| crystal | symmetry | system | method | remark | result | measured |
|---|---|---|---|---|---|---|
| Cu2TeI6 | R-3 | - | HSE06+D3 | - | density 5.030 g/cm³; mean distance to the nearest neighbour 2.579 Å; lattice constant a 7.350 Å; lattice constant c 21.51 Å; mean distance from the Cu site to its 6 nearest neighbours 3.285 Å | - |
| CdHg₃Zn₄Se₈ | P3m1 | - | SevenNet-0 (machine-learned potential) | without LO-TO splitting | highest zone-center phonon frequency 201 cm-1 | - |
| K₃Na₂Br₅ | I4/mmm | - | MACE-MPA-0 (machine-learned potential) | without LO-TO splitting | highest zone-center phonon frequency 171 cm-1 | - |
| AgSn₂Se₃ | Immm | - | r2SCAN meta-GGA | - | density of states within about 0.2 eV of the Fermi level 0.336 states/eV per atom | - |
| Co₂CuIn₂ | I4/mmm | -1.2% strain applied along the [100] axis | PET-OMat-S (machine-learned potential) | - | volume 15 Å³/atom | - |
| In₂Ga₃N₄Sb | R3m | - | SCAN | - | density of states within about 0.2 eV of the Fermi level 0.109 states/eV per atom | - |
| Mn2CuIn3 | P4/mmm | - | DFT (PBEsol) | - | volume 17 Å³/atom | - |
| In₄AlP₃SbAs | Cm | P1 configuration, 67% heteroatomic pairs | r2SCANh | doubtful: it includes the strain energy of another functional's geometry | energy relative to the Cm order 3.374 meV/atom | - |
| NbWMo₆ | P4/mmm | - | HSE06 hybrid DFT | doubtful: it includes the strain energy of another functional's geometry | formation energy -0.1 eV/atom | - |
| WNbV2C3 | R3m | - | r2SCAN+SOC | - | density of states within about 0.2 eV of the Fermi level 0.498 states/eV per atom | - |
| Pb₃SnS₄ | C2/c | -0.5% strain applied along the [001] axis | HSE06 hybrid DFT | doubtful: the cell may not be fully relaxed | shortest distance from Sn to its first shell of neighbours 2.890 Å; longest distance from Sn to its first shell of neighbours 2.963 Å | - |
| LaRuAuGa₂ | P4/nmm | - | HSE06 hybrid DFT | - | formation energy -0.6 eV/atom | - |
| Ag6Si2O7 | P2/c | - | evGW0@r2SCAN | - | calculated smallest direct gap 1.893 eV | - |
| CsPbInCl₆ | P312 | -1.5% biaxial strain parallel to (0001) | DFT (PBEsol) | - | energy relative to the unstrained cell 1.315 meV/atom; mean in-plane stress, positive in tension -0.373 GPa | - |
| Cr₃PtAu₄ | P2/m | - | HSE06 hybrid DFT | - | calculated band gap 0.0 eV | - |
| Mn₂As₂O₇ | C2/m | ferromagnetic | DFT (PBEsol) | - | volume 13 Å³/atom | Mn2As2O7 (C2/m): volume 12.57 Å³/atom (295 K, diffraction) |
| Ca₂PtAu | Amm2 | uniaxial strain ∥ [100]: +2.4%, transverse dimensions constant | r2SCAN+SOC | - | density of states within about 0.2 eV of the Fermi level 0.353 states/eV per atom; mean Fermi velocity 6.655 10⁵ m/s; energy relative to the unstrained cell 3.736 meV/atom; uniaxial stress, positive in tension 2.131 GPa | - |
| SrPd2Si2 | P4/nmm | - | r2SCAN meta-GGA | - | density 6.398 g/cm³; mean distance to the nearest neighbour 2.635 Å; lattice constant a 4.310 Å; lattice constant c 9.964 Å; mean distance from the Si site to its first shell of neighbours 2.484 Å | - |
| Mn₆Fe₃Co₂Ni | Cm | +0.5% biaxial strain parallel to (001) | r2SCAN meta-GGA | - | lattice constant a 8.948 Å; lattice constant b 7.339 Å; lattice constant c 8.518 Å; density 9.137 g/cm³; mean distance to the nearest neighbour 2.384 Å; shortest distance from Ni to its first shell of neighbours 2.416 Å | - |
| Sc₄FeSeS₂ | P2/m | - | SevenNet-l3i5 (machine-learned potential) | without LO-TO splitting | highest zone-center phonon frequency 307 cm-1 | - |
| Mg₂RuIn | P6₃/mmc | - | PET-OMAD-S (machine-learned potential) | without LO-TO splitting | highest zone-center phonon frequency 304 cm-1 | - |
| BaAgGa₂ | Cmcm | - | DFT (PBEsol) | - | density of states within about 0.2 eV of the Fermi level 0.463 states/eV per atom | - |
| MnFeZrGe₂ | I4̄m2 | +3% biaxial strain parallel to (110), zero out-of-plane strain | PBEsol+DMFT | - | largest lasting moment of a d shell in the paramagnet 2.795 μB; largest instantaneous moment of a d shell 3.116 μB | - |
| Cd₅Hg₂Te₇ | R3m | - | HSE06 hybrid DFT | - | calculated smallest direct gap 0.880 eV | - |